When Y2CuGa [Fm-3m] is calculated with PET-OMAD-S (machine-learned potential), the V/N is 21.2 Å3/atom.
When Ag$_{2}$CdSiS$_{2}$Te$_{2}$ [Fmm2] is calculated with DFT-PBEsol, the V/N is 25.8 Å3/atom.
When Ba$_{2}$Ag$_{2}$AsBi [P$\bar{6}$m2] is calculated with PET-MAD-S 1.6 (machine-learned potential), the V/N is 30.6 Å3/atom.
We ran DFT (LDA) on Heusler Co$_{2}$FeSi (uniaxial strain ε = -2.4% along [001]) and found that its V/N is 10.3 Å3/atom.
We ran DFT-r2SCAN on RbAgGe$_{2}$ [P4/mmm] and found that its V/N is 48.4 Å3/atom.
When 3R-MoSe$_{2}$ is calculated with DFT (LDA), the V/N is 19.4 Å3/atom.
When Hf$_{5}$Mg [P4/mmm] is calculated with DFT (LDA), the V/N is 21.0 Å3/atom.
When LiCaIrH$_{6}$ [F$\bar{4}$3m] is calculated with DFT-HSE06, the V/N is 9.5 Å3/atom.
When tetragonal LiInO$_{2}$ is calculated with BLYP, the V/N is 12.1 Å3/atom.
We ran r2SCAN+D3(BJ)-ATM on In$_{4}$NSb$_{2}$As [Pmm2] and found that its V/N is 27.3 Å3/atom.
We ran DFT-HSE06 on HfGe2 [Cmcm] (+1.5% biaxial strain in the (001) plane) and found that its V/N is 18.2 Å3/atom. Measurements on unstrained HfGe2 (Cmcm) find a volume of 18.03 Å³/atom (diffraction).
When pyrite-type OsO$_{2}$ is calculated with DFT-PBEsol, the V/N is 9.6 Å3/atom. In the lab, OsO2 (P42/mnm) shows a volume of 10.75 Å³/atom (diffraction).